We ran mBJ on melilite-type ZnBa2Ge2O7 and found that its calculated max. energy gap near EF is 5.224 eV and its calculated electronic gap between occupied and empty levels is 5.224 eV.
When a film with its surfaces parallel to the (11-20) planes of In2PSb (~9 Å slab cut parallel to {110} of the cubic parent structure, with Bi occupying the outermost Sb sites) is calculated with DFT (PBEsol), the E_vac − E_CBM is 3.7 eV.
We ran DFT (PBE) on Mg2Li (10-10) (R32) (slab thickness = 7.9 Å) and found that its mean nearest-neighbour (NN) spacing is 3.049 Å, its distance between the top and bottom atomic planes of the slab is 6.523 Å and its smallest interatomic separation is 2.999 Å.
When SnCs2Br2I4 (110) (Imm2) (slab thickness = 6.9 Å) is calculated with DFT (PBE), the mean nearest-neighbour (NN) spacing is 3.025 Å, the distance between the top and bottom atomic planes of the slab is 3.475 Å and the smallest interatomic separation is 2.676 Å.
We ran r2SCAN meta-GGA on CdZn2Mg3O6 (10-10) (P31m) (slab thickness = 14.9 Å) and found that its surface energy σ is 1.3 J m⁻².
When the (001) surface of MoCo2B4 (Immm) (18.5 Å film) is calculated with DFT (PBEsol), the surface energy σ is 2.6 J m⁻².
When the (100) surface plane of TiSi (titanium monosilicide) (Cmmm) (slab thickness = 7.3 Å) is calculated with DFT-LDA (remark: doubtful: the k-mesh, or the interpolation on it, may be too coarse), the near-Fermi-level density of states (DOS, window half-width ≈ 0.2 eV) is 0.750 states/eV per atom.
We ran rVV10 on SnGeBr2I2 (P2/m) and found that its average volume per atom is 35 A^3/atom.
We ran WC on face-centered cubic nickel (111) (slab thickness = 10.0 Å) and found that its near-Fermi-level density of states (DOS, window half-width ≈ 0.2 eV) is 1.702 states/eV per atom, its spin polarisation near the Fermi level is -80.02 % and its maximum local spin moment is 0.683 μ_B.
When a Pt_Se (q = 0) center in PtSnS2Se2 (P2/m) (24 atoms/cell) is calculated with HSE06@PBE, the calculated max. energy gap near EF is 1.312 eV and the calculated electronic gap between occupied and empty levels is 1.312 eV.
We ran DFT (PBEsol) on the (100) surface of rutile VO2 (P42/mnm) (9.1 Å film) and found that its work function is 5.7 eV. As measured, VO2 (P21/c) has a work function of 4.81 eV.
When α-gallium nitride is calculated with DFT (PBE) (remark: doubtful: it includes the strain energy of another functional's geometry), the heat of formation is -0.4 eV atom⁻¹. When GaN (P63mc) is measured, the formation enthalpy is -130 kJ/mol (a quantity whose measured values have been debated).
We ran PBEsol+D3(BJ) on AuCu (P-6m2) and found that its near-Fermi-level density of states (DOS, window half-width ≈ 0.2 eV) is 0.266 states/eV per atom and its mean carrier speed at the Fermi energy is 12.97 10⁵ m/s.
We ran DFT (PBE) on Ni2GeSi (Pmc21) (remark: without LO-TO splitting) and found that its highest phonon wavenumber at q = 0 (without LO–TO splitting) is 364 cm-1.
When a V_N (q = 0) center (site 1 of 4) in GeSi2N4 (P21/m) (28 atoms/cell) is calculated with DFT (PBEsol) (remark: doubtful: the moment doesn't fit the electron count, so bands are partly filled on this k-mesh), the net magnetic moment of the simulation cell (spin only) is 0.874 μ_B and the maximum local spin moment is 0.203 μ_B.
We ran SevenNet-0 (machine-learned potential) on CdPbCs2Br5Cl (Pmmm) and found that its average volume per atom is 39 A^3/atom.